Computed values

At the DFT (r2SCAN) level, orthorhombic MoDyB4 in Pbam, orthorhombic shows a density of states within about 0.4 eV of the Fermi level of 0.289 states/eV per atom, a spin polarisation near the Fermi level of -65.26 % and a largest spin moment on one atom of 4.838 μB.
According to hybrid DFT (HSE06), V_N[0] (next to 4 Mo and 2 Ti) in tetragonal Mo2Ti2N3 in I4/mmm, tetragonal (simulation box of 35 atoms) has a density of states within about 0.4 eV of the Fermi level of 0.370 states/eV per atom.
At the r2SCAN-L level, cubic PdSr3Ba in Pm-3m, cubic shows a density of states within about 0.4 eV of the Fermi level of 0.864 states/eV per atom.
According to r2SCAN+SOC, V_Si[0] (next to 2 Ir and 7 Ti) in orthorhombic Ir2Ti3Si3 in Cmcm, orthorhombic (simulation box of 48 atoms) has a density of states within about 0.4 eV of the Fermi level of 0.611 states/eV per atom.
At the DFT-PBEsol level, Mg_Sc in hexagonal Ir3ScB2 in P6/mmm, hexagonal (dopant: Mg, 16.7%) (remark: doubtful: the cell's symmetry or starting geometry may have kept it from a lower structure) shows a density of states within about 0.4 eV of the Fermi level of 0.302 states/eV per atom.
According to hybrid DFT (HSE06), hexagonal Fe3Ge has a density of states within about 0.4 eV of the Fermi level of 0.335 states/eV per atom, a spin polarisation near the Fermi level of -35.86 % and a largest spin moment on one atom of 3.106 μB. In the lab, it shows an ordered moment of 2 μB (hexagonal kagome, Mn3Sn type, for Fe).
According to r2SCAN+SOC, Ge_Al in B20 AlPt in P213, cubic (substituted fraction x = 1/16) has a density of states within about 0.4 eV of the Fermi level of 0.114 states/eV per atom.
At the HISS level, Nb_Ru[0] in tetragonal Pt2RuNb in P4/mmm, tetragonal (simulation box of 32 atoms) shows a density of states within about 0.4 eV of the Fermi level of 0.475 states/eV per atom.
At the DFT-PBEsol level, In_Si (next to 4 Mo, 6 Si and 2 W) in orthorhombic MoTiW2Si4 in Pmm2, orthorhombic (substituted fraction x = 1/16) shows a density of states within about 0.4 eV of the Fermi level of 0.533 states/eV per atom.
At the DFT-PBEsol level, a neutral Ge-on-Si antisite in LaIrGe2Si in I4mm (25-atom cell) shows a density of states within about 0.4 eV of the Fermi level of 0.321 states/eV per atom.
According to r2SCAN+rVV10+SOC, V_Mg[0] in monoclinic Cu2LaMgSi2 in C2/m, monoclinic (simulation box of 24 atoms) has a density of states within about 0.4 eV of the Fermi level of 0.428 states/eV per atom.
At the r2SCAN+D3(BJ)+SOC level, Se_Te in tetragonal Pd8Sc2Te in P4/mmm, tetragonal (substituted fraction x = 1/4) shows a density of states within about 0.4 eV of the Fermi level of 0.305 states/eV per atom.